Relaxed structures from a DFT study of Nb on As's site in As2Se3 (P21/c)

They can include metastable forms and reference structures, such as a clean host or a free molecule. Learned potentials proposed many of the starting structures, and made any amorphous part.

A periodic cell (As47NbSe72, charge +2), relaxed in r2SCAN+rVV10:
120
Lattice="0.1042 9.9959 12.0943 -0.1042 9.9959 -12.0943 -12.9675 9.9959 -0.0064" pbc="T T T"
Se -2.505 12.022 -10.717
Se -6.441 15.894 -10.272
As -11.351 18.009 -9.251
As -3.926 12.984 -9.055
Se -0.499 10.961 -7.88
Se -4.251 10.937 -7.713
Se -2.297 14.114 -7.495
Se -12.766 16.999 -7.533
Se -8.431 16.982 -7.529
Se -6.575 13.841 -7.274
Nb -2.19 12.024 -6.409
As -6.08 11.82 -6.155
As -10.336 21.691 -6.204
As -2.69 8.254 -5.897
As -11.351 18.208 -5.935
As -7.037 18.216 -5.93
Se -2.04 6.203 -4.876
Se -2.079 16.135 -4.869
Se -10.709 16.161 -4.875
Se -6.383 16.18 -4.855
Se -4.453 12.876 -4.656
Se -0.672 12.691 -4.608
Se -8.879 12.964 -4.62
Se -8.951 22.942 -4.625
Se -4.233 9.088 -4.191
Se -12.842 19.067 -4.206
Se -8.554 19.068 -4.216
Se -4.195 19.066 -4.21
As -4.829 6.963 -3.203
As -0.464 6.966 -3.197
As -0.484 16.93 -3.202
As -9.142 16.957 -3.208
As -4.809 16.97 -3.19
As -10.253 11.927 -2.88
As -6.01 21.945 -2.901
As -10.33 21.962 -2.866
As -6.005 11.902 -2.792
As -1.89 11.812 -2.634
Se -2.25 4.093 -1.911
Se -10.858 14.039 -1.875
Se -6.525 14.084 -1.889
Se -10.912 24.08 -1.874
Se -2.361 14.031 -1.832
Se -6.24 7.977 -1.488
Se -1.884 8.002 -1.497
Se -10.547 17.977 -1.486
Se -6.214 17.992 -1.472
Se -1.892 17.952 -1.485
Se -8.605 11.181 -1.25
Se -0.118 1.172 -1.203
Se -0.109 11.177 -1.153
Se -8.75 21.18 -1.204
Se -4.437 21.182 -1.22
Se -4.509 11.159 -1.084
As -3.816 3.283 -0.249
As -12.413 13.223 -0.188
As -8.055 13.253 -0.158
As -8.09 23.247 -0.177
As -3.846 13.259 -0.058
As -12.417 23.252 -0.146
As -4.821 6.766 0.109
As -0.483 6.788 0.1
As -9.156 16.745 0.114
As -0.492 16.745 0.129
As -4.816 16.775 0.134
As -9.157 26.734 0.113
Se -8.498 8.791 1.162
Se -4.198 8.808 1.183
Se -12.818 18.814 1.182
Se -8.52 18.794 1.171
Se -4.146 18.82 1.179
Se -12.805 28.797 1.163
Se -11.013 12.012 1.448
Se -11.005 22.025 1.441
Se -6.675 22.013 1.435
Se -6.708 12.023 1.477
Se -2.398 12.033 1.483
Se -2.039 5.933 1.771
Se -10.67 15.894 1.836
Se -10.665 25.893 1.838
Se -6.32 15.915 1.855
Se -2.007 15.899 1.851
As -6.933 8.008 2.837
As -2.603 8.03 2.827
As -11.249 18.007 2.841
As -6.948 18.021 2.841
As -2.57 18.021 2.836
As -12.456 12.988 3.131
As -8.125 13.043 3.193
As -3.789 13.032 3.227
As -12.408 23.023 3.179
As -8.089 23.027 3.159
Se -8.734 10.905 4.153
Se -4.371 10.9 4.187
Se -0.017 10.904 4.174
Se -8.606 20.905 4.175
Se -4.027 7.042 4.563
Se -12.667 16.993 4.555
Se -8.34 17 4.566
Se -3.985 17.055 4.58
Se -10.806 23.788 4.834
Se -10.975 13.738 4.865
Se -6.559 13.788 4.87
Se -2.192 13.791 4.874
As -5.895 11.724 5.895
As -1.536 11.731 5.897
As -10.179 21.729 5.871
As -2.587 8.209 6.165
As -11.267 18.21 6.159
As -6.95 18.231 6.162
Se -10.618 16.156 7.203
Se -6.278 16.187 7.205
Se -4.495 12.96 7.483
Se -0.13 12.955 7.498
Se -12.785 19.043 7.882
Se -8.473 19.063 7.88
As -9.053 16.945 8.88
As -1.564 11.956 9.201
Se -6.482 14.075 10.189
Se -10.45 17.966 10.606

A periodic cell (As47NbSe72, charge -2), relaxed in r2SCAN+rVV10:
120
Lattice="0.1042 9.9959 12.0943 -0.1042 9.9959 -12.0943 -12.9675 9.9959 -0.0064" pbc="T T T"
Se -2.175 12.049 -10.674
Se -6.488 15.993 -10.228
As -11.414 17.873 -9.234
As -4.281 12.246 -8.18
Se -12.532 20.242 -7.555
Se -12.735 16.708 -7.521
Se -8.469 17.111 -7.509
Se -2.796 10.533 -7.447
Se -2.804 13.873 -7.256
Se -6.926 13.985 -7.196
Nb -0.849 12.184 -7.009
As -5.881 11.986 -6.298
As -10.438 21.823 -6.159
As -2.597 8.003 -5.873
As -11.415 18.037 -5.909
As -7.103 18.332 -5.886
Se -2.139 16.168 -4.953
Se -6.41 16.278 -4.851
Se -2.113 5.937 -4.753
Se -10.688 16.009 -4.806
Se -8.927 12.893 -4.636
Se -0.202 13.013 -4.646
Se -4.647 13.083 -4.547
Se -4.14 9.015 -4.246
Se -12.949 18.87 -4.204
Se -8.693 19.086 -4.204
Se -4.202 19.133 -4.172
As -0.528 16.866 -3.275
As -4.814 6.958 -3.191
As -9.166 16.946 -3.181
As -4.82 17.026 -3.18
As -0.509 6.774 -3.135
As -1.697 11.93 -3.043
As -10.338 11.892 -2.898
As -6.105 12.04 -2.897
As -10.259 22.045 -2.91
As -5.913 22.017 -2.754
Se -2.194 4.034 -1.964
Se -2.277 14.026 -1.961
Se -10.922 14.006 -1.926
Se -6.712 14.131 -1.846
Se -10.901 24.098 -1.822
Se -1.918 7.875 -1.463
Se -6.246 8.012 -1.506
Se -10.596 17.936 -1.464
Se -1.874 17.903 -1.521
Se -6.17 18.078 -1.438
Se -0.139 11.142 -1.33
Se -8.781 11.163 -1.177
Se -4.534 11.213 -1.24
Se -8.715 21.227 -1.214
Se -4.334 21.272 -1.061
As -12.551 13.136 -0.283
As -8.242 13.25 -0.153
As -3.795 13.24 -0.22
As -12.474 23.161 -0.214
As -8.096 23.268 -0.136
As -3.514 3.318 -0.011
As -4.874 6.803 0.133
As -0.488 16.668 0.091
As -9.15 16.765 0.131
As -9.18 26.74 0.094
As -0.586 6.683 0.204
As -4.747 16.865 0.157
Se -4.25 8.895 1.13
Se -12.835 18.767 1.132
Se -8.649 8.82 1.18
Se -8.501 18.833 1.165
Se -12.866 28.713 1.194
Se -4.02 18.857 1.283
Se -2.447 11.978 1.406
Se -11.078 21.927 1.389
Se -11.359 12.073 1.533
Se -6.806 12.09 1.478
Se -6.667 22.139 1.49
Se -2.04 15.761 1.743
Se -10.643 15.897 1.84
Se -6.295 15.979 1.834
Se -10.688 25.787 1.759
Se -2.147 5.991 1.931
As -0.125 3.3 2.78
As -7.013 8.124 2.822
As -2.702 8.16 2.828
As -11.267 18.015 2.814
As -6.921 18.076 2.836
As -2.469 17.875 2.895
As -3.814 13.033 3.144
As -12.458 22.942 3.133
As -8.16 13.112 3.222
As -8.209 23.044 3.168
Se -0.101 10.83 4.119
Se -8.674 20.878 4.126
Se -4.456 10.941 4.169
Se -8.798 11.023 4.206
Se -12.698 17.018 4.528
Se -4.137 7.21 4.566
Se -3.953 16.892 4.576
Se -8.301 17.046 4.559
Se -2.219 13.761 4.81
Se -10.9 23.694 4.833
Se -11.388 13.742 4.883
Se -6.534 13.866 4.858
As -1.595 11.688 5.842
As -5.928 11.812 5.933
As -10.192 21.641 5.866
As -11.26 18.187 6.13
As -2.642 8.284 6.159
As -6.893 18.253 6.175
Se -10.554 16.129 7.147
Se -6.287 16.191 7.228
Se -0.151 12.845 7.422
Se -4.474 12.999 7.522
Se -8.754 13.074 7.502
Se -12.769 18.996 7.859
Se -8.447 19.078 7.873
As -9.037 16.945 8.853
As -1.578 11.872 9.167
Se -6.438 14.14 10.289
Se -10.479 17.946 10.566
Se 0.061 11.057 10.742

A periodic cell (As47NbSe72, charge -1, atomic moments summing to 0.6 μB), relaxed in r2SCAN+rVV10:
120
Lattice="0.1042 9.9959 12.0943 -0.1042 9.9959 -12.0943 -12.9675 9.9959 -0.0064" pbc="T T T"
Se -2.485 12.108 -10.522
Se -6.46 15.865 -10.23
As -11.436 17.98 -9.234
As -3.402 13.442 -8.663
Se -0.488 10.837 -7.883
Se -4.1 10.514 -7.495
Se -1.537 14.369 -7.529
Se -12.802 16.923 -7.511
Se -8.462 16.922 -7.506
Se -6.471 13.586 -7.268
Nb -2.29 12.213 -6.611
As -5.801 11.557 -6.132
As -10.371 21.698 -6.134
As -2.797 8.129 -5.917
As -11.425 18.197 -5.939
As -7.058 18.16 -5.93
Se -4.172 12.933 -5.002
Se -6.386 16.124 -4.86
Se -2.082 16.193 -4.859
Se -2.115 6.092 -4.795
Se -10.764 16.167 -4.844
Se -0.619 12.945 -4.692
Se -8.894 12.948 -4.584
Se -8.967 22.945 -4.564
Se -12.979 19.082 -4.292
Se -4.296 8.984 -4.189
Se -8.563 19.043 -4.22
Se -4.272 19.068 -4.197
As -0.545 6.996 -3.206
As -9.163 16.944 -3.203
As -4.831 16.946 -3.193
As -0.512 16.946 -3.185
As -4.841 6.883 -3.144
As -10.314 11.95 -2.856
As -1.839 11.932 -2.881
As -5.968 21.924 -2.772
As -10.402 21.993 -2.829
As -6.123 11.985 -2.733
Se -2.203 4.101 -1.798
Se -2.385 14.047 -1.827
Se -10.898 14.051 -1.825
Se -6.637 14.091 -1.769
Se -10.938 24.11 -1.825
Se -6.267 7.939 -1.456
Se -1.93 8.076 -1.512
Se -10.52 17.996 -1.474
Se -6.23 17.979 -1.471
Se -1.934 17.96 -1.468
Se -0.088 1.146 -1.171
Se -8.719 11.165 -1.202
Se -0.154 11.207 -1.246
Se -8.841 21.161 -1.167
Se -4.572 11.161 -1.118
Se -4.378 21.222 -1.085
As -12.501 23.232 -0.154
As -12.375 13.156 -0.084
As -8.194 13.207 -0.052
As -3.857 13.21 -0.082
As -8.135 23.194 -0.102
As -3.729 3.3 -0.049
As -0.473 6.907 0.059
As -4.843 16.738 0.131
As -0.558 16.709 0.132
As -9.143 16.751 0.132
As -9.186 26.713 0.143
As -4.85 6.751 0.152
Se -8.536 8.767 1.203
Se -4.253 8.821 1.198
Se -8.439 18.791 1.182
Se -4.202 18.765 1.232
Se -12.755 18.925 1.155
Se -12.92 28.748 1.208
Se -10.912 11.885 1.423
Se -6.767 11.966 1.512
Se -2.42 11.98 1.498
Se -11.075 22.04 1.46
Se -6.686 21.99 1.456
Se -1.986 6.016 1.702
Se -2.075 15.825 1.831
Se -6.365 15.861 1.841
Se -10.721 25.871 1.843
Se -10.679 15.955 1.85
As -2.618 8.068 2.814
As -11.191 18.11 2.813
As -6.967 7.97 2.869
As -2.667 17.907 2.901
As -6.91 17.968 2.88
As -12.433 12.813 3.149
As -3.812 12.976 3.242
As -8.046 22.947 3.233
As -12.446 23.032 3.218
As -8.162 12.952 3.256
Se -4.395 10.86 4.249
Se -0.05 10.906 4.206
Se -8.686 20.833 4.211
Se -8.726 10.833 4.267
Se -3.981 7.027 4.565
Se -4.057 16.817 4.594
Se -8.344 16.969 4.593
Se -12.6 17.155 4.564
Se -10.923 13.697 4.844
Se -6.579 13.749 4.912
Se -2.251 13.764 4.918
Se -10.84 23.768 4.876
As -10.191 21.714 5.921
As -5.909 11.709 5.969
As -1.546 11.718 5.952
As -2.623 8.258 6.185
As -6.91 18.159 6.203
As -11.214 18.295 6.219
Se -10.627 16.191 7.204
Se -6.31 16.101 7.273
Se -0.146 12.945 7.543
Se -4.503 12.938 7.565
Se -8.414 19.033 7.927
Se -12.77 19.08 7.933
As -9.061 16.923 8.908
As -1.562 11.974 9.288
Se -6.529 14.04 10.267
Se -10.463 17.952 10.63

A periodic cell (As47NbSe72, charge +1, atomic moments summing to 0.7 μB), relaxed in r2SCAN+rVV10:
120
Lattice="0.1042 9.9959 12.0943 -0.1042 9.9959 -12.0943 -12.9675 9.9959 -0.0064" pbc="T T T"
Se -2.373 11.979 -10.671
Se -6.439 15.89 -10.26
As -11.331 18.036 -9.314
As -3.649 12.999 -8.863
Se -0.135 10.689 -7.92
Se -4.07 10.875 -7.662
Se -12.747 17.028 -7.579
Se -8.443 17.002 -7.53
Se -6.423 13.764 -7.269
Se -2.087 13.538 -7.129
Nb -1.75 11.156 -6.166
As -10.247 21.736 -6.172
As -5.894 11.759 -6.128
As -11.364 18.276 -6.014
As -2.787 8.386 -5.902
As -7.033 18.229 -5.937
Se -1.994 6.354 -4.93
Se -2.054 16.137 -4.88
Se -6.417 16.185 -4.858
Se -10.828 16.274 -4.85
Se -0.423 12.717 -4.627
Se -8.841 13.016 -4.599
Se -4.455 12.903 -4.541
Se -12.979 19.337 -4.366
Se -4.274 9.122 -4.155
Se -8.552 19.105 -4.229
Se -4.202 19.056 -4.215
As -4.837 6.957 -3.199
As -0.521 7.218 -3.226
As -0.488 16.944 -3.215
As -9.179 17.012 -3.215
As -4.822 16.957 -3.204
As -10.266 12.016 -2.876
As -10.274 22.007 -2.862
As -5.936 21.979 -2.862
As -5.985 11.975 -2.814
As -1.71 11.836 -2.742
Se -2.272 14.018 -1.887
Se -10.857 14.121 -1.855
Se -6.549 14.114 -1.858
Se -10.852 24.117 -1.856
Se -2.225 4.124 -1.849
Se -6.224 7.974 -1.476
Se -1.949 8.086 -1.459
Se -10.535 18.031 -1.467
Se -6.21 17.989 -1.478
Se -1.899 17.958 -1.497
Se -0.034 1.215 -1.24
Se -8.695 11.21 -1.212
Se -12.976 21.18 -1.154
Se -8.706 21.201 -1.199
Se -4.352 21.186 -1.209
Se -4.474 11.182 -1.109
As -3.721 3.238 -0.133
As -12.374 13.242 -0.143
As -3.762 13.248 -0.112
As -8.079 13.264 -0.14
As -8.043 23.242 -0.135
As -12.366 23.262 -0.142
As -4.81 6.753 0.13
As -0.508 6.801 0.095
As -0.493 16.74 0.099
As -9.148 16.774 0.125
As -4.804 16.78 0.128
As -9.125 26.749 0.094
Se -12.803 28.802 1.109
Se -8.476 8.808 1.156
Se -4.185 8.799 1.202
Se -12.842 18.822 1.193
Se -8.508 18.825 1.178
Se -4.153 18.845 1.154
Se -10.961 12.019 1.445
Se -6.685 12.044 1.469
Se -2.344 12.033 1.476
Se -10.963 22.044 1.467
Se -6.635 21.997 1.453
Se -2.002 5.899 1.81
Se -10.669 15.911 1.825
Se -10.64 25.905 1.813
Se -6.307 15.946 1.863
Se -1.995 15.931 1.853
As -6.922 8.009 2.839
As -11.262 18.016 2.844
As -6.94 18.054 2.848
As -2.553 18.079 2.79
As -2.604 7.99 2.856
As -12.443 12.908 3.194
As -3.752 13.04 3.198
As -8.083 13.053 3.196
As -7.988 23.012 3.202
As -12.362 23.054 3.193
Se -8.649 10.926 4.183
Se -4.331 10.925 4.198
Se -0.004 10.949 4.2
Se -8.618 20.915 4.203
Se -3.979 17.138 4.548
Se -3.995 6.96 4.571
Se -12.657 16.989 4.56
Se -8.333 17.016 4.563
Se -10.923 13.744 4.866
Se -6.497 13.82 4.862
Se -2.18 13.839 4.861
Se -10.772 23.828 4.85
As -5.846 11.768 5.914
As -1.523 11.793 5.913
As -10.146 21.778 5.908
As -2.592 8.194 6.161
As -11.262 18.231 6.153
As -6.954 18.253 6.165
Se -10.609 16.177 7.196
Se -6.276 16.197 7.202
Se -8.764 13.005 7.498
Se -4.446 13.007 7.507
Se -0.136 13.057 7.499
Se -12.771 19.065 7.88
Se -8.457 19.088 7.889
As -9.042 16.961 8.868
As -1.523 12.018 9.219
Se -6.421 14.093 10.245
Se -10.432 17.978 10.596

A periodic cell (As47NbSe72, atomic moments summing to 1.4 μB), relaxed in r2SCAN+rVV10:
120
Lattice="0.1042 9.9959 12.0943 -0.1042 9.9959 -12.0943 -12.9675 9.9959 -0.0064" pbc="T T T"
Se -2.463 12.074 -10.699
Se -6.45 15.914 -10.226
As -11.369 18.061 -9.248
As -3.809 13.156 -8.967
Se -0.246 10.766 -7.904
Se -4.232 10.985 -7.821
Se -8.436 17.03 -7.51
Se -12.781 17.063 -7.507
Se -6.546 13.809 -7.259
Se -2.252 13.754 -7.267
Nb -1.999 11.41 -6.284
As -5.952 11.771 -6.189
As -10.348 21.743 -6.191
As -11.349 18.267 -5.917
As -7.033 18.261 -5.919
As -2.727 8.479 -5.828
Se -2.033 6.355 -4.906
Se -10.717 16.208 -4.87
Se -6.384 16.212 -4.86
Se -2.055 16.176 -4.886
Se -0.497 12.734 -4.632
Se -4.456 12.892 -4.627
Se -8.881 12.988 -4.602
Se -8.947 22.99 -4.618
Se -8.542 19.098 -4.189
Se -4.198 19.101 -4.193
Se -4.291 9.13 -4.112
Se -12.799 19.117 -4.139
As -4.837 6.954 -3.189
As -0.466 6.994 -3.18
As -9.135 16.978 -3.202
As -4.797 16.987 -3.198
As -0.493 16.97 -3.211
As -10.295 11.99 -2.867
As -5.971 11.954 -2.851
As -10.357 22.014 -2.872
As -6.013 21.992 -2.872
As -1.703 11.816 -2.787
Se -2.27 4.142 -1.903
Se -2.295 13.995 -1.895
Se -10.876 14.107 -1.871
Se -6.551 14.099 -1.901
Se -10.901 24.128 -1.858
Se -6.241 7.954 -1.454
Se -1.885 7.997 -1.458
Se -10.533 17.981 -1.466
Se -6.207 17.994 -1.469
Se -1.892 17.982 -1.479
Se -0.087 1.237 -1.223
Se -8.698 11.207 -1.219
Se -8.771 21.211 -1.21
Se -4.419 21.222 -1.222
Se -4.489 11.185 -1.126
Se -0.019 11.18 -1.14
As -3.779 3.291 -0.18
As -8.074 13.265 -0.169
As -8.123 23.26 -0.152
As -12.399 13.268 -0.143
As -3.786 13.258 -0.128
As -12.413 23.261 -0.14
As -4.826 6.744 0.144
As -0.492 6.763 0.138
As -9.134 16.748 0.13
As -4.787 16.795 0.136
As -0.505 16.758 0.127
As -9.165 26.75 0.136
Se -12.822 28.818 1.15
Se -8.514 8.816 1.177
Se -4.192 8.805 1.184
Se -12.804 18.807 1.184
Se -8.495 18.811 1.167
Se -4.16 18.863 1.17
Se -11.024 12.029 1.444
Se -6.702 22.033 1.441
Se -6.716 12.038 1.464
Se -2.378 12.038 1.47
Se -11.004 22.055 1.472
Se -2.003 5.929 1.862
Se -10.639 15.904 1.854
Se -6.283 15.945 1.872
Se -2.012 15.958 1.881
Se -10.68 25.927 1.865
As -6.937 8.044 2.846
As -11.233 18.023 2.848
As -6.921 18.057 2.844
As -2.537 18.121 2.814
As -2.607 8.047 2.851
As -12.519 12.946 3.18
As -8.138 13.045 3.182
As -3.792 13.047 3.192
As -8.075 23.038 3.192
As -12.412 23.059 3.195
Se -8.725 10.924 4.175
Se -4.378 10.931 4.189
Se -0.05 10.946 4.187
Se -8.67 20.922 4.184
Se -4.02 7.056 4.579
Se -12.653 17.024 4.566
Se -8.322 17.032 4.568
Se -3.937 17.227 4.614
Se -10.973 13.764 4.844
Se -6.551 13.822 4.845
Se -2.219 13.839 4.859
Se -10.821 23.822 4.855
As -5.903 11.773 5.9
As -1.561 11.791 5.909
As -10.19 21.765 5.905
As -2.594 8.247 6.17
As -11.256 18.251 6.163
As -6.941 18.263 6.176
Se -10.626 16.191 7.21
Se -6.288 16.203 7.213
Se -4.507 13.007 7.495
Se -0.161 13.036 7.491
Se -12.763 19.092 7.89
Se -8.456 19.083 7.906
As -9.051 16.959 8.885
As -1.564 12.017 9.216
Se -6.506 14.111 10.22
Se -10.448 17.98 10.618

A periodic cell (As23NbSe36, charge -2), relaxed in r2SCAN+rVV10 with forces of up to 0.18 eV/Å left:
60
Lattice="0 9.9959 0 0.1042 0 12.0943 12.9675 0 0.0064" pbc="T T T"
As 8.029 6.748 0.056
As 12.482 6.723 0.116
As 3.878 6.804 0.144
Se 0.231 8.773 1.136
Se 8.732 8.791 1.103
Se 4.474 8.853 1.214
Se 6.197 2.107 1.492
Se 10.507 2.052 1.465
Se 1.878 2.038 1.573
Se 2.365 5.901 1.848
Se 10.945 5.916 1.82
Se 6.544 5.87 1.915
As 10.377 8.093 2.729
As 1.742 8.003 2.852
As 6.064 8.017 2.867
As 9.058 3.183 3.087
As 4.816 3.163 3.205
As 0.372 2.964 3.275
Se 8.561 1.039 4.197
Se 12.438 0.813 4.255
Se 4.366 0.99 4.271
Se 0.35 6.945 4.552
Se 4.665 7.112 4.647
Se 9.049 7.326 4.556
Se 1.935 3.739 4.918
Se 10.498 3.808 4.88
Se 6.406 3.963 4.852
As 2.751 1.725 5.941
As 6.998 1.884 5.899
Nb 10.759 1.471 5.952
As 10.775 8.453 6.005
As 1.713 8.206 6.18
As 6.061 8.414 6.186
Se 2.462 6.162 7.213
Se 10.992 6.014 7.315
Se 6.875 6.374 7.259
Se 8.552 3.076 7.443
Se 9.41 9.779 7.383
Se 12.514 2.493 7.459
Se 4.106 3.015 7.527
Se 0.205 8.941 7.903
Se 4.53 9.128 7.914
As 12.546 6.719 8.871
As 4 6.959 8.894
As 8.389 6.998 8.95
As 7.044 2.119 9.225
As 2.738 2.02 9.293
As 11.252 1.854 9.42
Se 10.761 4.08 10.229
Se 6.537 4.254 10.245
Se 2.139 4.135 10.276
Se 11.197 7.89 10.599
Se 2.567 7.975 10.601
Se 6.826 7.992 10.575
Se 8.464 1.215 10.931
Se 4.349 1.261 10.924
Se 12.99 1.167 10.97
As 0.632 3.229 12.005
As 4.971 3.339 11.954
As 9.239 3.274 11.953

A periodic cell (As23NbSe36, charge -1, atomic moments summing to 0.7 μB), relaxed in r2SCAN+rVV10 with forces of up to 0.15 eV/Å left:
60
Lattice="0 9.9959 0 0.1042 0 12.0943 12.9675 0 0.0064" pbc="T T T"
As 3.794 6.737 0.201
As 8.159 6.762 0.201
As 12.45 6.771 0.19
Se 0.185 8.832 1.186
Se 4.453 8.805 1.205
Se 8.77 8.854 1.182
Se 10.607 2.147 1.415
Se 1.981 2.119 1.473
Se 6.278 2.062 1.452
Se 2.262 5.926 1.923
Se 6.657 5.933 1.942
Se 10.933 6.003 1.954
As 10.416 8.192 2.842
As 1.683 8.053 2.921
As 6.024 8.058 2.89
As 9.192 3.293 3.06
As 0.463 3.002 3.188
As 4.901 3.083 3.199
Se 12.793 0.793 4.134
Se 4.301 0.947 4.165
Se 8.807 1.046 4.185
Se 4.639 7.022 4.615
Se 0.231 7.09 4.638
Se 9.062 7.402 4.682
Se 2.006 3.759 4.871
Se 6.52 3.811 4.857
Se 10.657 3.789 4.866
Nb 10.99 1.347 5.719
As 2.756 1.725 5.889
As 7.17 1.739 5.875
As 6.055 8.237 6.22
As 1.695 8.255 6.245
As 10.313 8.804 6.29
Se 2.393 6.168 7.209
Se 11.003 6.384 7.2
Se 6.724 6.178 7.258
Se 12.563 2.594 7.383
Se 8.676 2.843 7.459
Se 4.176 2.948 7.464
Se 4.531 9.045 7.947
Se 8.686 9.15 8.002
Se 0.345 9.024 8.092
As 3.929 6.916 8.922
As 8.305 6.922 8.932
As 12.535 6.854 8.924
As 7.127 1.931 9.213
As 2.778 1.983 9.227
As 11.389 1.765 9.287
Se 10.806 3.983 10.085
Se 2.222 4.115 10.196
Se 6.533 4.088 10.155
Se 2.52 7.932 10.649
Se 6.838 7.893 10.661
Se 11.167 7.946 10.662
Se 0.113 1.18 10.939
Se 4.365 1.191 10.888
Se 8.58 1.209 10.971
As 0.689 3.28 11.915
As 5.017 3.263 11.9
As 9.314 3.313 11.889

A periodic cell (As23NbSe36, charge -1, atomic moments summing to 0.7 μB), relaxed in r2SCAN+rVV10 with forces of up to 0.17 eV/Å left:
60
Lattice="0 9.9959 0 0.1042 0 12.0943 12.9675 0 0.0064" pbc="T T T"
As 3.824 6.717 0.198
As 12.471 6.72 0.2
As 8.179 6.758 0.199
Se 0.218 8.786 1.18
Se 4.454 8.797 1.196
Se 8.82 8.852 1.165
Se 10.527 2.12 1.427
Se 1.915 2.116 1.48
Se 6.183 2.061 1.469
Se 2.303 5.9 1.93
Se 6.685 5.967 1.955
Se 10.942 5.975 1.962
As 10.441 8.169 2.844
As 1.707 8.021 2.929
As 6.042 8.095 2.885
As 9.109 3.264 3.064
As 0.38 3 3.182
As 4.798 3.074 3.212
Se 12.722 0.804 4.122
Se 4.203 0.935 4.165
Se 8.722 1.035 4.191
Se 4.676 7.043 4.617
Se 0.235 7.074 4.637
Se 9.066 7.397 4.671
Se 1.909 3.753 4.882
Se 6.417 3.801 4.875
Se 10.568 3.792 4.865
Nb 10.925 1.373 5.696
As 2.657 1.713 5.889
As 7.089 1.736 5.887
As 6.083 8.239 6.238
As 1.705 8.226 6.258
As 10.315 8.809 6.284
Se 2.439 6.133 7.19
Se 6.767 6.169 7.242
Se 11.002 6.314 7.208
Se 12.501 2.526 7.395
Se 8.592 2.829 7.475
Se 4.079 2.908 7.479
Se 4.542 9.028 7.959
Se 8.723 9.154 8.023
Se 0.364 8.948 8.113
As 12.546 6.767 8.907
As 3.961 6.887 8.913
As 8.346 6.913 8.922
As 2.68 1.939 9.239
As 7.038 1.921 9.229
As 11.306 1.729 9.295
Se 10.75 3.959 10.09
Se 2.127 4.076 10.195
Se 6.445 4.076 10.164
Se 2.531 7.882 10.639
Se 6.86 7.881 10.65
Se 11.205 7.884 10.659
Se 4.285 1.174 10.896
Se 12.989 1.147 10.966
Se 8.492 1.192 10.982
As 4.926 3.249 11.905
As 0.604 3.254 11.921
As 9.253 3.291 11.892

A periodic cell (As23NbSe36, charge -1, atomic moments summing to 0.6 μB), relaxed in r2SCAN+rVV10 with forces of up to 0.20 eV/Å left:
60
Lattice="0 9.9959 0 0.1042 0 12.0943 12.9675 0 0.0064" pbc="T T T"
As 12.384 6.67 0.208
As 3.766 6.816 0.162
As 8.156 7.007 0.218
Se 0.084 8.752 1.195
Se 4.298 8.9 1.231
Se 8.865 9.019 1.332
Se 10.891 1.966 1.352
Se 1.502 2.134 1.469
Se 6.253 2.234 1.592
Se 2.277 5.837 1.819
Se 10.727 5.889 1.827
Se 6.619 6.12 1.897
As 12.609 3.313 2.524
As 1.626 7.917 2.875
As 5.945 8.214 2.871
As 10.408 8.056 2.954
As 4.757 3.166 3.269
As 8.747 2.239 4.007
Se 4.226 1.019 4.223
Se 0.488 0.307 4.61
Se 0.248 6.77 4.551
Se 4.63 7.142 4.612
Se 8.879 7.186 4.63
Se 10.388 0.644 4.705
Se 1.674 3.619 4.825
Se 10.235 3.909 4.834
Se 6.22 4.04 4.964
Nb 12.283 2.343 5.073
As 7.181 2.011 5.897
As 2.739 1.777 5.991
As 1.647 8.007 6.163
As 10.45 8.108 6.27
As 5.994 8.354 6.251
Se 2.418 5.976 7.217
Se 10.886 5.981 7.303
Se 6.685 6.309 7.305
Se 4.293 3.007 7.535
Se 12.88 3.021 7.462
Se 8.459 3.091 7.64
Se 0.153 8.838 7.888
Se 4.364 9.074 7.913
Se 8.955 9.125 7.933
As 12.533 6.736 8.927
As 3.881 6.923 8.909
As 11.349 1.904 9
As 8.25 7.084 8.986
As 2.87 2.004 9.22
As 7.074 2.1 9.389
Se 10.8 4.03 10.079
Se 2.258 4.082 10.239
Se 6.464 4.218 10.368
Se 13.007 1.09 10.586
Se 2.428 7.931 10.607
Se 11.177 7.86 10.62
Se 6.853 8.179 10.669
Se 4.354 1.229 10.99
Se 8.665 1.283 11.059
As 0.505 3.173 11.656
As 4.911 3.305 12.024
As 9.522 3.328 12.034

A periodic cell (As23NbSe36, charge +1, atomic moments summing to 0.7 μB), relaxed in r2SCAN+rVV10 with forces of up to 0.33 eV/Å left:
60
Lattice="0 9.9959 0 0.1042 0 12.0943 12.9675 0 0.0064" pbc="T T T"
As 12.46 6.814 0.13
As 3.76 6.748 0.154
As 8.147 6.798 0.171
Se 4.423 8.795 1.196
Se 0.151 8.857 1.193
Se 8.764 8.861 1.203
Se 10.572 2.111 1.411
Se 2.051 2.048 1.457
Se 6.251 2.062 1.5
Se 10.916 5.981 1.805
Se 2.246 5.928 1.878
Se 6.626 5.922 1.881
As 10.375 8.103 2.841
As 1.669 8.045 2.886
As 5.986 8.024 2.874
As 9.124 3.05 3.092
As 0.553 3.007 3.172
As 4.866 3.067 3.261
Se 12.526 1.006 4.118
Se 4.299 0.9 4.17
Se 8.923 0.937 4.324
Se 10.689 4.253 4.605
Se 0.247 7.009 4.58
Se 4.62 6.979 4.604
Se 8.922 7.214 4.597
Se 2.046 3.726 4.907
Se 6.516 3.747 4.924
Nb 10.849 2.154 5.729
As 2.748 1.664 5.89
As 7.099 1.662 5.927
As 1.66 8.203 6.187
As 6.019 8.196 6.207
As 10.388 8.264 6.256
Se 2.332 6.153 7.235
Se 10.983 6.158 7.243
Se 6.684 6.159 7.268
Se 8.736 2.672 7.407
Se 12.568 2.625 7.486
Se 4.179 2.898 7.463
Se 0.169 9.026 7.925
Se 4.478 9.056 7.903
Se 8.836 9.062 7.974
As 3.884 6.945 8.915
As 8.245 6.933 8.944
As 12.571 6.911 8.927
As 2.827 1.912 9.226
As 6.937 1.871 9.376
As 11.261 1.861 9.413
Se 2.267 4.038 10.208
Se 6.514 4.098 10.194
Se 10.747 4.07 10.232
Se 2.483 7.979 10.631
Se 6.823 7.965 10.644
Se 11.164 7.996 10.607
Se 4.525 1.198 10.852
Se 8.523 1.192 11.02
Se 13.005 1.206 10.958
As 0.735 3.268 11.944
As 9.189 3.329 11.935
As 4.986 3.293 11.97
